Simulation summary

r²SCAN run on hexagonal nickel(II) telluride finished: volume per atom = 18.2 A^3/atom [experiment: volume 18.15 Å³/atom (diffraction)]
PBE run on perovskite strontium stannate (Pnma) finished: volume per atom = 13.8 A^3/atom [experiment: volume 13.07 Å³/atom (diffraction)]
WC run on MnCoPdNi (Pmm2), +2% biaxial strain in the (010) plane, other dimensions held finished: N(E) within ~0.2 eV of E_F = 0.803 states/eV per atom, mean Fermi speed = 2.780 10⁵ m/s, near-E_F spin polarization = -50.04 %, largest single-site spin moment (m_max) = 3.341 μ_B
PBE run on Pb2HfTiO6 (P4mm), -1.6% biaxial strain in the (110) plane finished: theoretical energy band gap = 2.45 eV
SevenNet-0 (machine-learned potential) run on MoSi2-type AlAu2, external pressure of 8 GPa finished: lowest Γ-point phonon frequency excluding acoustic modes (imaginary reported as negative) = 61.42 cm-1
PET-OMat-S (machine-learned potential) run on NiPdMn2Sb2 (P-62m) finished: volume per atom = 17.5 A^3/atom
PBEsol run on 2H-tungsten ditelluride finished: theoretical energy band gap = 0.76 eV [experiment: WTe2 (1T' monolayer, Pmn21): band gap 0.06 eV (monolayer, film, doped, ARPES)]
PBE+rVV10L run on t-tellurium (remark: without LO-TO splitting) finished: ω_max(Γ) = 126 cm-1 [experiment: highest zone-centre phonon 141 cm⁻¹ (Raman at room temperature)]